Calculated properties

tetragonal AlIr2YZr [I-4m2, No. 119], +2.4% uniaxial strain along [001] / GGA-PBEsol (remark: without LO-TO splitting) / highest Γ-point phonon frequency: 347 cm^-1
FeB-type titanium monosilicide, +0.5% biaxial strain in the (001) plane / GGA-PBEsol (remark: without LO-TO splitting) / highest Γ-point phonon frequency: 457 cm^-1
orthorhombic Ca2SSe2Sr [Immm, No. 71] / vdW-DF3-opt1 (remark: without LO-TO splitting) / highest Γ-point phonon frequency: 228 cm^-1
monoclinic CScY [P2/m, No. 10], +1.6% uniaxial strain along [010] / PET-OMat-S (machine-learned potential) (remark: without LO-TO splitting) / highest Γ-point phonon frequency: 507 cm^-1
ringwoodite (magnesium orthosilicate), +3% biaxial strain in the (110) plane, other dimensions held / GGA-PBEsol (remark: without LO-TO splitting) / highest Γ-point phonon frequency: 762 cm^-1; vs expt.: unstrained Mg2SiO4 (Fd-3m): highest zone-centre phonon = 834 cm⁻¹ (Raman)
orthorhombic Au3Zn2 [Immm, No. 71], on the lattice of Au3Cu2 / r²SCAN (remark: without LO-TO splitting) / highest Γ-point phonon frequency: 180 cm^-1
monoclinic AsAuTe4 [C2/m, No. 12], at 4.5 GPa / PET-OMat-S (machine-learned potential) (remark: without LO-TO splitting) / highest Γ-point phonon frequency: 142 cm^-1
cubic Na2PRb [Fm-3m, No. 225] / MACE-MPA-0+D3(BJ) (machine-learned potential) (remark: without LO-TO splitting) / highest Γ-point phonon frequency: 176 cm^-1
gamma-TiAl [P4/mmm], +3.6% shear strain between [001] and [110] / r²SCAN (remark: without LO-TO splitting) / highest Γ-point phonon frequency: 325 cm^-1
cubic MoV [Pm-3m, No. 221] / DFT-LDA (remark: without LO-TO splitting) / highest Γ-point phonon frequency: 305 cm^-1
monoclinic Cs2GeHgS4 [C2, No. 5] / r²SCAN (remark: without LO-TO splitting) / highest Γ-point phonon frequency: 407 cm^-1
tetragonal PPdSr [I4_1md, No. 109] / DFT-LDA (remark: without LO-TO splitting) / highest Γ-point phonon frequency: 331 cm^-1
rhombohedral Be2Cd2HgS5 [R3m, No. 160] / r²SCAN (remark: without LO-TO splitting) / highest Γ-point phonon frequency: 636 cm^-1
orthorhombic cadmium diphosphide, +2.4% biaxial strain in the (001) plane, other dimensions held / HSE (remark: without LO-TO splitting) / highest Γ-point phonon frequency: 459 cm^-1; vs expt.: unstrained CdP2 (P43212): highest zone-centre phonon = 465.7 cm⁻¹ (single crystal, infrared reflectance)
monoclinic Pd5Sn [C2/m, No. 12], -3% biaxial strain in the (010) plane / r²SCAN (remark: without LO-TO splitting) / highest Γ-point phonon frequency: 223 cm^-1
NbNi3 [Pmmn], -0.8% biaxial strain in the (010) plane / PET-OMat-S (machine-learned potential) (remark: without LO-TO splitting) / highest Γ-point phonon frequency: 269 cm^-1
InGaAl2Sb4 [P-4m2], at 1 GPa / GGA-PBEsol (remark: without LO-TO splitting) / highest Γ-point phonon frequency: 330 cm^-1
trigonal BaCu2P2Zn [P-3m1, No. 164] / HSE (remark: without LO-TO splitting) / highest Γ-point phonon frequency: 284 cm^-1
stannite-type CZTSe, -2.4% uniaxial strain along [110] / PET-OMAD-S (machine-learned potential) (remark: without LO-TO splitting) / highest Γ-point phonon frequency: 225 cm^-1; vs expt.: unstrained Cu2ZnSnSe4 (I-4): highest zone-centre phonon = 236 cm⁻¹ (powder, Raman)
tetragonal GaNiZr4 [I422, No. 97] / MACE-MPA-0 (machine-learned potential) (remark: without LO-TO splitting) / highest Γ-point phonon frequency: 170 cm^-1
orthorhombic B4Rh2Ta [Immm, No. 71], +1.5% uniaxial strain along [001] / r²SCAN (remark: without LO-TO splitting) / highest Γ-point phonon frequency: 722 cm^-1
orthorhombic CuRhZr4 [Cmmm, No. 65] / r²SCAN (remark: without LO-TO splitting) / highest Γ-point phonon frequency: 231 cm^-1
tetragonal CuGa2LiSe4 [I-4, No. 82], +1.5% uniaxial strain along [110] / GGA-PBEsol (remark: without LO-TO splitting) / highest Γ-point phonon frequency: 363 cm^-1
cubic Cu7Si [Fm-3m, No. 225], +1% uniaxial strain along [110] / r²SCAN (remark: without LO-TO splitting) / highest Γ-point phonon frequency: 287 cm^-1